Computed values

## rock-salt EuS
r2SCAN0 results
calculated minimum direct energy gap: 1.97 eV

## BaSm2Ti4O12 (Pm)
r2SCANh results
remark: 4f levels left out
calculated minimum direct energy gap: 3.54 eV

## Ba2V4Te3O18 (C2/c)
PBE0 results
calculated minimum direct energy gap: 5.11 eV

## berthierite (FeSb2S4) (Pnma)
B3LYP results
calculated minimum direct energy gap: 2.46 eV

## Na2SrGeS4 (R3c), on the r2SCAN structure
B3LYP results
calculated minimum direct energy gap: 4.12 eV
measured: band gap 3.8 eV (powder, optical absorption edge)

## tetragonal CsO2 (I4/mmm)
HSE results
calculated minimum direct energy gap: 2.05 eV

## tetragonal perovskite BaTiO3
PBE0 results
calculated minimum direct energy gap: 4.61 eV
measured: smallest direct gap 3.05 eV (298 K, optical absorption)

## Cs3Bi2Br9 perovskite
vdW-DF3-opt2 results
calculated minimum direct energy gap: 2.37 eV
measured: optical gap 2.84 eV (at the exciton peak, at room temperature, by spectroscopic ellipsometry, on a single crystal)

## RbCuZrSe3 (Cmcm), on the r2SCAN+rVV10 structure
mTASK results
calculated minimum direct energy gap: 0.97 eV
measured: band gap 0.95 eV (diffuse reflectance)

## K4Nb2S11 (Pca21)
revTPSS results
calculated minimum direct energy gap: 1.51 eV

## InAlP2 (I-42d), on the r2SCAN structure
DD-r2SCANH with spin-orbit coupling results
calculated minimum direct energy gap: 2.54 eV
measured: In0.5Al0.5P (zincblende random alloy, F-43m): smallest direct gap 2.6 eV (film, low-temperature optical absorption)

## Pd3P2S8 (P-3m1)
revPBE results
remark: it relaxed far from the starting structure
calculated minimum direct energy gap: 1.85 eV

## CsErZnTe3 (Cmcm), on the r2SCAN+rVV10 structure
LC-ωPBE results
remark: 4f levels left out
calculated minimum direct energy gap: 6.41 eV
measured: band gap 2.12 eV (approximate value)

## pyrite-type PtSb2 (Pa-3), on the r2SCAN structure
HSE results
calculated minimum direct energy gap: 0.31 eV
measured: smallest direct gap 0.4 eV

## delafossite CuAlO2 (R-3m)
PBE+D3 results
calculated minimum direct energy gap: 2.58 eV

## FePS3 (C2/m), on the r2SCAN+rVV10 structure
r2SCAN0 results
calculated minimum direct energy gap: 3.89 eV

## RbTbSe2 (R-3m)
r2SCANh results
remark: 4f levels left out
calculated minimum direct energy gap: 3.61 eV

## chalcopyrite CuAlS2 (I-42d)
r2SCAN+D3 results
calculated minimum direct energy gap: 2.27 eV
measured: band gap 3.46 eV (chalcopyrite)

## orthorhombic CsPbBr3 (Pnma), on the r2SCAN+rVV10 structure
B3LYP results
calculated minimum direct energy gap: 3.08 eV

## rock-salt SnTe, on the r2SCAN structure
QSGW with the vertex results
calculated minimum direct energy gap: 0.36 eV
measured: band gap 0.3 eV (NaCl type)

## ZnAl2O4 spinel (Fd-3m), on the r2SCAN structure
PBE0 results
calculated minimum direct energy gap: 6.72 eV

## cadmium thiogallate (CdGa2S4), on the r2SCAN structure
r2SCANh results
calculated minimum direct energy gap: 3.34 eV
measured: smallest direct gap 3.44 eV (direct, optical absorption)

## Tl3TaS4 (I-43m), on the r2SCAN+rVV10 structure
mTASK results
calculated minimum direct energy gap: 3.74 eV
measured: band gap 2.6 eV

## ferroelectric LiNbO3 (R3c)
PBE+D3 results
calculated minimum direct energy gap: 3.63 eV
measured: smallest direct gap 3.8 eV (single crystal, optical absorption)

## chalcopyrite CdGeP2 (I-42d)
r2SCAN+D4 results
calculated minimum direct energy gap: 1.32 eV
measured: band gap 1.8 eV (0 K)

## CsB3O5 (P212121), on the r2SCAN structure
HSE results
calculated minimum direct energy gap: 7.25 eV
measured: optical gap 7.42 eV (absorption edge)

## Nd4InSbS9 (P43212)
revPBE results
remark: 4f levels left out
calculated minimum direct energy gap: 2.28 eV

## tellurobismuthite (Bi2Te3)
B3LYP results
remark: it relaxed far from the starting structure
calculated minimum direct energy gap: 1.95 eV
measured: smallest direct gap 0.18 eV

## H4B2O4 (P21/c)
RPBE results
remark: it relaxed far from the starting structure
calculated minimum direct energy gap: 5.01 eV

## KGaSnSe4 (I222), on the r2SCAN+rVV10 structure
QSGW with the vertex results
calculated minimum direct energy gap: 3.50 eV
measured: KGaSnSe4 (γ, cubic, Pa-3): band gap 2.1 eV

## K2NiF4-type Sr2RuO4
HSE06+D3 results
calculated minimum direct energy gap: 1.64 eV

## In(OH)3 (R-3)
HSE06+D3 results
calculated minimum direct energy gap: 4.88 eV
measured: In(OH)3 (cubic, Im-3): band gap 4.99 eV (powder, UV-vis diffuse reflectance)